compound & symmetry & system & functional & remark & result & lab value \\
\hline
ordered Sb$_{2}$S$_{1.5}$Te$_{1.5}$ & C2/m & - & HSE06+D3(BJ) & - & calculated minimum direct band gap 0.645 eV & - \\
CoWP & Pnma & (001) surface, 10.0 Å film & DFT-LDA & doubtful & workfunction 4.60 eV & - \\
TeO2 & P43212 & - & PBE+D3(BJ) & - & volume per atom 14.8 Å³ per atom & volume = 14.66 Å³/atom (diffraction) \\
SnGeS2Se2 & Pm & sheet, 2 layers & PBE+D3(BJ) & - & cleaving energy 0.37 J/m² & - \\
ordered ScNbAl$_{0.5}$Ga$_{1.5}$Sb$_{2}$ & Cm & - & MACE-MPA-0 (machine-learned potential) & - & volume per atom 20.0 Å³ per atom & - \\
C54 TiSi$_{2}$ & - & (100) surface plane, 4.8 Å film & WC & - & workfunction 3.69 eV & TiSi2 (Fddd): work function = 3.95 eV \\
FeCu4Al5 & P4/mmm & (101) surface, 5.7 Å film & DFT (PBEsol) & doubtful & workfunction 4.29 eV & - \\
Ti$_{2}$ZrCN$_{2}$ & I4mm & neutral $\mathrm{V_{Ti}}$ defect (next to 4 C and 2 N), 30-atom cell & r2SCAN meta-GGA & - & near-Fermi-level density of states (DOS, window half-width ≈ 0.4 eV) 0.260 states/eV per atom & - \\